First-principles data

- CTaZr (space group P3m1, No. 156): SevenNet-l3i5 (machine-learned potential) volume 15.6 Å³/atom
- 2H-tungsten diselenide (space group P6_3/mmc, No. 194), uniaxial [0001] strain of -3.6%, laterally clamped: MACE-MPA-0+D3(BJ) (machine-learned potential) (remark: without LO-TO splitting) highest zone-center phonon frequency 295 cm-1; vs measured: unstrained WSe2 (P63/mmc): highest zone-centre phonon = 310 cm⁻¹ (resonant Raman scattering)
- Ge4Ni3Pt (space group Pmc2_1, No. 26), uniaxially strained by +4.5% along [100]: r2SCAN volume 14.2 Å³/atom
- BaGaLaO4 (space group I4mm, No. 107), uniaxially strained by -1.5% along [001]: PBE lowest optical phonon at the zone centre (negative if imaginary) 53.51 cm⁻¹, mean electronic relative permittivity 4.795, long-wavelength refractive index (mean over directions) 2.190, birefringence (extraordinary less ordinary index) 0.079